Simulation summary

CsCl-type MnZn, +0.8% biaxial strain in the (001) plane by DFT-PBE → mean density of states in a window of roughly ±0.4 eV centred on EF 0.607 states/eV per atom, max. Γ phonon freq. (computed cell) 238.6 cm⁻¹, largest local spin magnetic moment μ_spin 3.320 μB, E_strain -0.003 meV per atom, average in-plane stress (tensile positive) 0.075 GPa [measured: unstrained Mn0.50Zn0.50 (alloy, β1, CsCl type, Pm-3m): ordered moment = 3.4 μB (for Mn, canted, total Mn moment, neutron diffraction)]
chalcopyrite NaPN2, -2.4% biaxial strain in the (001) plane, other dimensions held by GLLB-SC (remark: doubtful) → reciprocal of the direction-averaged inverse hole effective mass 1.842 m₀
diamond (carbon), at 2 GPa by DFT-PBEsol → mean atomic volume 5.6 Å³ per atom [measured: C (Fd-3m) at ambient pressure: volume = 5.67 Å³/atom (313 K, diffraction)]
TaW2MoSe8 (Pmm2) by PBE+D3(BJ) → longest Mo–X distance (X = first-shell neighbor) 2.542 Å
α-calcium dihydride, -0.8% biaxial strain in the (010) plane by HSE06@PBE → calculated minimum direct band gap 5.020 eV
PbC11 (P-6m2) by GFN1-xTB (tight binding) → lowest Γ-point phonon frequency excluding acoustic modes (imaginary reported as negative) -1084 cm⁻¹
elemental phosphorus (Cmce), +0.8% biaxial strain in the (010) plane by PBE+D4 → lowest Γ-point phonon frequency excluding acoustic modes (imaginary reported as negative) 94.57 cm⁻¹
Au4PbGeP4 (Amm2), +2.25% biaxial strain in the (010) plane by DFT-PBE → mean atomic volume 21.6 Å³ per atom